Computed values

- TiTaMnRu (space group Cmm2): SOGGA V/N 14.0 Å^3/atom
- D03 Fe3Ga (space group Fm-3m): PET-OMat-S (machine-learned potential) V/N 11.9 Å^3/atom [measured: Fe3Ga (Pm-3m): volume = 12.45 Å³/atom (diffraction)]
- TaNb₂Mo₅ (space group I4/mmm), -1.5% biaxial strain in the (001) plane: r²SCAN V/N 16.1 Å^3/atom
- FeMnPt₃Ni₄ (space group Imm2): GGA-PBEsol V/N 12.4 Å^3/atom